DFT results

At the SevenNet-0 (machine-learned potential) level, NbMoN2 in Pmm2, No. 25 (remark: without LO-TO splitting) shows a highest Γ-point phonon frequency of 507 cm^-1.
According to PET-OMat-S (machine-learned potential), alpha-Sc (at 4.5 GPa) (remark: without LO-TO splitting) has a highest Γ-point phonon frequency of 254 cm^-1. When Sc (P63/mmc) at ambient pressure is measured, the highest zone-centre phonon is 230.5 cm⁻¹ (inelastic neutron scattering).